{"formula": "PbBr2 (lead(II) bromide)", "sg": "P21/c", "xc": "HSEsol", "atomic volume [Å^3/atom]": 33, "experiment": "PbBr2 (Pnma): volume = 30.32 Å³/atom (diffraction)"}